Simulation summary

Compound & Space group & System & Theory & Remark & Result & lab value \\
\hline
ZrSn2S6 & - & P-on-S substitution (PS) (next to 1 Sn and 2 Zr) in a sheet, with 8.33% phosphorus & DFT-LDA & - & computed widest gap near the Fermi level 0.225 eV; computed gap between filled and empty levels 0.225 eV & - \\
half-Heusler ScAuSn & No. 216 & Hf-on-Sc substitution (HfSc), 1 out of 8 & RPBE & - & computed widest gap near the Fermi level 0.220 eV; computed gap between filled and empty levels 0.000 eV & - \\
Al5GaN6 & No. 157 & C-on-N substitution (CN) (site 2 of 3), with 5.56% carbon & DFT (PBE) & - & computed widest gap near the Fermi level 2.828 eV; computed gap between filled and empty levels 0.217 eV & - \\
Cd6SSe3Te2 & No. 156 & neutral antisite Se on the Cd sublattice (SeCd) (site 1 of 6), supercell size: 36 atoms & hybrid DFT (HSE06) & - & computed widest gap near the Fermi level 0.971 eV; computed gap between filled and empty levels 0.971 eV & - \\
willemite-II Si3N4 & - & neutral Si vacancy (VSi), supercell size: 28 atoms & PBE+D3(BJ) & - & computed widest gap near the Fermi level 3.334 eV; computed gap between filled and empty levels 0.000 eV & undoped Si3N4 (amorphous): band gap 5.0 eV (approximate value) \\
Cs3AlO3 & No. 14 & - & HSE06@PBE & - & computed widest gap near the Fermi level 4.179 eV; computed gap between filled and empty levels 4.179 eV & - \\
GaAlN2 & No. 156 & O-on-N substitution (ON) (next to 1 Al and 3 Ga), 12.5% O doping, +0.5% biaxial strain in the (0001) plane & optB88-vdW & - & computed widest gap near the Fermi level 2.185 eV; computed gap between filled and empty levels 0.000 eV & - \\
Mg2CdZnS4 & R-3m & Cl substituting for S (next to 3 Cd and 3 Mg), 6.25% Cl & revPBE & - & computed widest gap near the Fermi level 1.539 eV; computed gap between filled and empty levels 0.000 eV & - \\
K4CdAs2 & R-3m & - & LAK & - & computed widest gap near the Fermi level 1.048 eV; computed gap between filled and empty levels 1.048 eV & - \\
GaAl3O6 & No. 8 & F-on-O substitution (FO) (site 1 of 6), 1 out of 18 & DFT-LDA & - & computed widest gap near the Fermi level 3.142 eV; computed gap between filled and empty levels 0.000 eV & GaAl3O6 (alloy, R-3c): band gap 7.88 eV (film, XPS energy-loss onset) \\
wurtzite LiBr & P63mc & Ag substituting for Li, 1 in 18 & HSEsol & - & computed widest gap near the Fermi level 5.283 eV; computed gap between filled and empty levels 5.283 eV & undoped LiBr (Fm-3m): band gap 7.6 eV \\
ZrO2 & Pca21 & neutral H interstitial, 24-atom cell & DFT (r2SCAN) & - & computed widest gap near the Fermi level 4.397 eV; computed gap between filled and empty levels 0.000 eV & ZrO2 (phase not stated): band gap 5.8 eV (gate oxide) \\
MoSTe & R3m & As substituting for S, 8.33% As & r2SCAN+rVV10 & - & computed widest gap near the Fermi level 0.430 eV; computed gap between filled and empty levels 0.000 eV & - \\
YSc6InN8 & No. 65 & - & hybrid DFT (HSE06) & - & computed widest gap near the Fermi level 1.481 eV; computed gap between filled and empty levels 1.481 eV & - \\
Mg3Zn4S6Se & No. 1 & neutral Zn vacancy (VZn) (site 1 of 4), supercell size: 28 atoms & hybrid DFT (HSE06) & - & computed widest gap near the Fermi level 2.920 eV; computed gap between filled and empty levels 0.000 eV; largest spin moment on one atom 0.330 μB & - \\
rutile GeO2 & No. 136 & Bi-on-Ge substitution (BiGe), 1 out of 8 & r2SCAN+rVV10 & doubtful & computed widest gap near the Fermi level 0.555 eV & undoped GeO2 (rutile, P42/mnm): band gap 4.68 eV (10 K, optical absorption) \\
Sr2MgH6 & No. 164 & neutral Sr vacancy (VSr), supercell size: 27 atoms & PBE+D3(BJ) & - & computed widest gap near the Fermi level 2.961 eV; computed gap between filled and empty levels 0.000 eV & - \\
LiLaTi2O6 & No. 25 & - & HSE06+D3(BJ) & - & computed widest gap near the Fermi level 3.734 eV; computed gap between filled and empty levels 3.734 eV & - \\
Sn4SiGeN8 & Pm & Al substituting for Sn (site 3 of 4), 25% Al & hybrid DFT (HSE06) & - & computed widest gap near the Fermi level 0.991 eV; computed gap between filled and empty levels 0.000 eV; largest spin moment on one atom 0.359 μB & - \\
Zn2SSe & No. 115 & - & B3LYP & - & computed widest gap near the Fermi level 2.864 eV; computed gap between filled and empty levels 2.864 eV & - \\
GeSi5N8 & No. 6 & - & DFT (PBE) & - & computed widest gap near the Fermi level 4.101 eV; computed gap between filled and empty levels 4.101 eV & - \\
InAl3N4 & No. 156 & - & hybrid DFT (HSE06) & - & computed widest gap near the Fermi level 2.607 eV; computed gap between filled and empty levels 2.607 eV & - \\
MoWSe4 & No. 187 & - & DFT (PBE) & - & computed widest gap near the Fermi level 0.777 eV; computed gap between filled and empty levels 0.777 eV & Mo0.5W0.5Se2 (monolayer, P63/mmc): optical gap 1.57 eV (monolayer, 300 K, photoluminescence) \\
PbCdSSe & No. 160 & - & HSE06@PBE & - & computed widest gap near the Fermi level 1.250 eV; computed gap between filled and empty levels 1.250 eV & - \\
ScInGa2O6 & No. 164 & neutral native Sc interstitial (Sc_{i}), supercell size: 30 atoms & DFT (r2SCAN) & - & computed widest gap near the Fermi level 2.136 eV; computed gap between filled and empty levels 0.000 eV & - \\
Al3InP2Sb2 & No. 1 & - & r2SCAN+D3(BJ) & - & computed widest gap near the Fermi level 1.153 eV; computed gap between filled and empty levels 1.153 eV & - \\
Y6Sc6In3Si2N13 & Cm & close pair & DFT (PBEsol) & - & computed widest gap near the Fermi level 0.242 eV; computed gap between filled and empty levels 0.000 eV & - \\
ZrPdSn & No. 216 & Al-on-Sn substitution (AlSn), 1 out of 8 & r2SCAN+D3(BJ) & - & computed widest gap near the Fermi level 0.610 eV; computed gap between filled and empty levels 0.000 eV & - \\
Sn3GeO8 & No. 65 & neutral O vacancy (VO) (site 3 of 3), supercell size: 24 atoms & HSE06@PBE & - & computed widest gap near the Fermi level 1.896 eV; computed gap between filled and empty levels 1.896 eV & - \\
InAlN2 & P3m1 & - & PBEsol0 & - & computed widest gap near the Fermi level 2.307 eV; computed gap between filled and empty levels 2.307 eV & Al0.5In0.5N (alloy, wurtzite, P63mc): optical gap 2.56 eV (film, sputtered on sapphire, degenerate n-type 10^20-10^21 cm-3, Burstein-Moss shifted) \\
Hf2ZrS4Se2 & No. 12 & - & DFT-LDA & - & computed widest gap near the Fermi level 0.626 eV; computed gap between filled and empty levels 0.626 eV & - \\
cubic SrF2 & Fm-3m & Ba substituting for Sr, 1 in 8 & HSE06@PBE & - & computed widest gap near the Fermi level 8.981 eV; computed gap between filled and empty levels 8.981 eV & - \\